Simulation summary

In experiments on unstrained MgO (Fm-3m), the volume is 9.34 Å³/atom (diffraction). PET-OMat-S+D3(BJ) (machine-learned potential) predicts that rock-salt magnesia (+1.5% biaxial strain in the (111) plane) has an average volume per atom of 9.6 Å³/atom.
SevenNet-l3i5 (machine-learned potential) predicts that YCd4PO4 in P4/mmm, no. 123 (remark: without LO-TO splitting) has a highest-frequency Γ mode without LO–TO splitting of 429 cm-1.
r²SCAN gives Ba4ZnCdSn2 in R-3m, no. 166 a formation energy from the elements of -0.57 eV atom⁻¹.
GGA-PBEsol gives LuVGe4 in F222 (on the lattice of ScVGe4) a density of electronic states g(E) within roughly 0.2 eV on either side of the Fermi level of 0.413 states/eV per atom.
GGA-PBEsol predicts that Hf2WMoN4 in C2/m (+2.4% uniaxial strain along [010], other dimensions held) has a density of electronic states g(E) within roughly 0.2 eV on either side of the Fermi level of 0.262 states/eV per atom, a strain energy per atom of 9.478 meV per atom and a uniaxial stress σ (positive in tension) of 11.73 GPa.
In experiments on Na2O (Fm-3m), the volume is 14.25 Å³/atom (diffraction). r²SCAN predicts that Na2O in Pn-3m has an average volume per atom of 20.7 Å³/atom.
GFN1-xTB (tight binding) gives LiMo3Se6 in P-3m1 (remark: doubtful: it relaxed to a cell whose proportions differ from the given one's by over 8%) a B_0 of 52 GPa.
PBE+U predicts that NaMn2Ga3O8 in Pmna, no. 53 has a lattice parameter a of 5.873 angstrom, a unit-cell edge length b of 6.115 angstrom and a lattice constant c of 8.752 angstrom.
HSE06@PBE gives a 2D sheet of arsenic(III) selenide (+2.4% biaxial strain in its plane) a CBM depth below vacuum of 3.45 eV.
GGA-PBEsol predicts that monoclinic sodium azide has a direction-averaged hole mass m_h (harmonic mean) of 2.292 m_0.
In the lab, WSSe (P3m1) shows an optical gap of 1.9 eV (film, 1 layer, 0 K, photoluminescence). GW (G0W0 from PBE) predicts that 2H-WSSe (+3% shear strain between [1-100] and [11-20]) has a computed E_gap of 1.19 eV.
r²SCAN gives BaPb3 in R-3m, no. 166 a density of electronic states g(E) within roughly 0.4 eV on either side of the Fermi level of 0.479 states/eV per atom.
GGA-PBEsol gives HfGeO4 in P-4m2 a computed minimum direct band gap of 1.032 eV.
GGA-PBEsol gives Rb3ZnCl5 in I4/mcm, no. 140 a formation energy from the elements of -1.76 eV atom⁻¹.
r²SCAN predicts that Ga3AsSb2 in P3m1, no. 156 (remark: doubtful) has a density of electronic states g(E) within roughly 0.2 eV on either side of the Fermi level of 0.016 states/eV per atom.
MS2 gives CsCl-type HfCo (at 4 GPa) (remark: not the ground state) a computed E_gap of 0.00 eV.
GGA-PBEsol gives NbCrSe2 in P-6m2, no. 187 (+2% biaxial strain in the (10-10) plane) (remark: not the ground state) an average volume per atom of 21.0 Å³/atom.
GGA-PBE predicts that Hf2ZrAl in Pmm2, no. 25 (+0.8% biaxial strain in the (010) plane) has a computed E_gap of 0.00 eV.
Experiment gives Fe0.8Ni0.2 (alloy) a saturation moment per atom of 2.22 μB. GGA-PBEsol gives Fe4Ni in C2/m, no. 12 a magnetic moment of 2.10 μB/atom.
As measured, WO3 (P21/c) has a volume of 13.22 Å³/atom (diffraction). SevenNet-0 (machine-learned potential) gives γ-tungstic oxide an average volume per atom of 14.5 Å³/atom.
Measurements on CrVO4 (Cmcm) find an ordered moment of 2.1 μB (for Cr, 4.2 K). rSCAN predicts that CrVO4 in Cmmm (started as P2/m) has a density of electronic states g(E) within roughly 0.2 eV on either side of the Fermi level of 0.334 states/eV per atom, a spin polarization near the Fermi level of 100 % and a maximum spin magnetic moment on a single atom of 2.494 μ_B.
MACE-MPA-0 (machine-learned potential) predicts that WMo2N3 in P-6m2 has an average volume per atom of 9.9 Å³/atom.
GGA-PBEsol gives In2GaAl3N6 in Cm, no. 8 a lattice parameter a of 12.03 angstrom, a unit-cell edge length b of 3.245 angstrom, a lattice constant c of 7.710 angstrom, a volumetric mass density of 5.296 g cm⁻³, an average nearest-neighbour interatomic distance of 1.939 angstrom and a β (conventional cell) of 104.7 deg.
r²SCAN predicts that a 2D sheet of tin(II) selenide has a lowest optical-branch frequency at the BZ center (negative for an imaginary mode) of 49.83 cm-1.
GGA-PBEsol predicts that CdHgZnS3 in Imm2 has a B_0 of 66 GPa.
PBE0 predicts that InGaAlAs3 in P3m1, no. 156 has a computed minimum direct band gap of 1.312 eV.
SevenNet-0 (machine-learned potential) gives SrCaRe2Bi4 in P4mm an average volume per atom of 27.3 Å³/atom.
AM05 gives SrCaRu2O6 in Amm2 (+0.8% uniaxial strain along [001]) (remark: doubtful) a maximum spin magnetic moment on a single atom of 0.000 μ_B.
PBE+D3(BJ) gives WVS4 in R3m, no. 160 (on the lattice of WMoS4) an average nearest-neighbour interatomic distance of 2.377 angstrom and an average distance from the V site to its 6 nearest neighbors of 2.347 angstrom.
GFN1-xTB (tight binding) gives SiGe11 in P3m1, no. 156 an average volume per atom of 24.1 Å³/atom.
WC gives Pt4GeSi3 in Pm (-1.5% uniaxial strain along [010]) a density of electronic states g(E) within roughly 0.2 eV on either side of the Fermi level of 0.233 states/eV per atom.
As measured, unstrained AlSb (F-43m) has a band gap of 1.63 eV (300 K, bulk). LDA predicts that cubic aluminium antimonide (-4.5% biaxial strain in the (001) plane) has a computed E_gap of 0.69 eV.